First-principles data

* hexagonal zirconium trichloride (ZrCl₃) in P6₃/mcm, hexagonal: HSE06 volume 33.9 Å^3/atom [measured: ZrCl3 (C2/m): volume 40.84 Å³/atom (diffraction)]
* SrSn2Se4 in Fdd2: r²SCAN+rVV10 (remark: it relaxed far from the starting structure) volume 30.0 Å^3/atom [measured: volume 28.99 Å³/atom (293 K, diffraction)]
* β-SrCN2 in R-3m: r²SCANh volume 17.1 Å^3/atom [measured: volume 17.12 Å³/atom (293 K, diffraction)]
* orthorhombic silver niobium oxide in Pbcm, orthorhombic: HSE06 volume 12.3 Å^3/atom [measured: volume 12.15 Å³/atom (292 K, diffraction)]
* CsCl-type thallous chloride: MS2 volume 27.7 Å^3/atom [measured: volume 29.68 Å³/atom (diffraction)]
* ilmenite-type nickel titanium oxide: PET-OMATPES (a learned potential that was trained on r²SCAN), at its own relaxed structure and not DFT's volume 10.0 Å^3/atom [measured: volume 10.08 Å³/atom (diffraction)]
* delta-dinickel silicide: PBE+D3 volume 10.6 Å^3/atom [measured: volume 10.92 Å³/atom (diffraction)]
* cubic Ni₂MnIn in Fm3̄m, cubic: PBE+D3 volume 13.5 Å^3/atom [measured: volume 13.96 Å³/atom (diffraction)]
* MoB-type tungsten monoboride: r2SCAN volume 10.3 Å^3/atom [measured: volume 10.27 Å³/atom (diffraction)]
* monoclinic NiSO₄·H₂O in C2/c, monoclinic: r²SCAN+D3 volume 9.3 Å^3/atom [measured: volume 9.52 Å³/atom (273 K, diffraction)]
* Li2SO4·H2O in P21: revPBE volume 11.5 Å^3/atom [measured: volume 10.33 Å³/atom (diffraction)]
* fluorite TbO2 in Fm-3m, 4f electrons in the valence: PBE0 volume 11.8 Å^3/atom [measured: volume 11.85 Å³/atom (diffraction)]
* fluorite-type CoSi2 in Fm-3m: revPBE volume 13.0 Å^3/atom [measured: volume 12.87 Å³/atom (diffraction)]
* tetragonal cerium tetraboride (CeB₄) in P4/mbm, tetragonal: optB86b-vdW volume 10.5 Å^3/atom [measured: volume 10.62 Å³/atom (diffraction)]
* wurtzite cadmium(II) sulfide: PBEsol volume 24.7 Å^3/atom [measured: volume 25.12 Å³/atom (diffraction)]
* dimorphite (As4S3) in Pnma: LDA volume 23.3 Å^3/atom [measured: volume 26.28 Å³/atom (diffraction)]
* c-zirconium oxide: r²SCAN+D4 volume 10.9 Å^3/atom [measured: volume 11.34 Å³/atom (diffraction)]
* type-II clathrate Na₃Si₁₇: rev-vdW-DF2 volume 20.1 Å^3/atom
* rhombohedral chromium(III) sulphate (Cr₂(SO₄)₃) in R3̄, rhombohedral: PBE volume 12.8 Å^3/atom [measured: volume 12.30 Å³/atom (diffraction)]
* Heusler LiPd₂Ge: PBEsol volume 13.4 Å^3/atom
* tetragonal Cr₅B₃ in I4/mcm, tetragonal: PET-OMat (a learned potential that was trained on PBE), at its own relaxed structure and not DFT's volume 9.2 Å^3/atom [measured: volume 9.18 Å³/atom (diffraction)]
* tetragonal CeCoIn₅ in P4/mmm, tetragonal: optB88-vdW volume 23.2 Å^3/atom [measured: volume 22.80 Å³/atom (diffraction)]
* Ag2Nb(S2)(P2S6) in Pnma: PBEsol volume 20.7 Å^3/atom [measured: volume 20.92 Å³/atom (diffraction)]
* tetragonal thorium oxyselenide (ThOSe) in P4/nmm, tetragonal: LAK volume 19.9 Å^3/atom [measured: volume 19.10 Å³/atom (diffraction)]